{"formula": "Mo3Ru4Ti", "sg": "I4/mmm", "xc": "hybrid DFT (HSE06)", "heat of formation [eV atom⁻¹]": -0.08}
{"formula": "InB6As7", "sg": "R3", "xc": "WC", "directional harmonic mean hole mass ⟨1/mh*⟩⁻¹ [m_0]": 0.241}
{"formula": "GaTi₂C", "sg": "R3m", "case": "ε_[11̄00] = +1%, uniaxial", "xc": "r²SCAN+SOC", "calculated Eg [eV]": 0.00}
{"formula": "Cr₆Ti₇", "sg": "R3̄m", "xc": "SevenNet-l3i5 (machine-learned potential)", "stiffness matrix element C44 [GPa]": 24.24, "ν_VRH": 0.406, "longitudinal sound speed in the polycrystalline material [km s⁻¹]": 6.044, "polycrystalline transverse sound velocity [km s⁻¹]": 2.403, "elastic-constant Debye temperature TD [K]": 332.6}
{"formula": "ordered SnSe₀.₆Te₀.₄", "sg": "R3̄m", "xc": "MACE-MPA-0 (machine-learned potential)", "lowest zone-centre optic mode frequency (negative when imaginary) [cm^-1]": 24.05}
{"formula": "BaCF", "sg": "C2/m", "case": "+4.5% [100]/[010] shear strain", "xc": "BLYP+D3", "conduction-band effective mass [m_0]": 0.90}
{"formula": "Sn₂InPd₁₂", "sg": "I4/m", "xc": "DFT-PBEsol", "N(E) within ~0.4 eV of EF [states/eV per atom]": 0.624}
{"formula": "C₁₈H₄F₄N₄S₄", "sg": "P1̄", "case": "P = 1.5 GPa", "xc": "HSE06+D3", "mean atomic volume [Å³/atom]": 11.4, "measured": "C18H4F4N4S4 (P-1) at ambient pressure: volume = 12.15 Å³/atom (93 K, diffraction)"}
{"formula": "MoNb₂O₈", "sg": "Cmm2", "case": "ε_[010] = -3.6%, uniaxial", "xc": "DFT (r2SCAN)", "mean atomic volume [Å³/atom]": 13.8}
{"formula": "PbCd6S3Se4", "sg": "R3m", "xc": "PET-OMAD-S (machine-learned potential)", "bulk modulus B0 [GPa]": 69}
{"formula": "V4N", "sg": "Pm-3m", "case": "on the lattice of Mn4N", "xc": "hybrid DFT (HSE06)", "N(E) within ~0.2 eV of EF [states/eV per atom]": 0.619}
{"formula": "CrFe5Al2", "sg": "I4/mmm", "case": "-1.2% uniaxial strain along [001]", "xc": "DFT (LDA)", "N(E) within ~0.2 eV of EF [states/eV per atom]": 0.951, "spin polarization around the Fermi energy [%]": 33.79, "highest spin moment of any atom [Bohr magnetons]": 2.078, "MAE (positive for easy axis) [meV/atom]": -0.010, "MAE density (easy axis if positive) [MJ/m³]": -0.152, "orbital contribution to the magnetic moment of the most magnetic element [Bohr magnetons]": 0.018}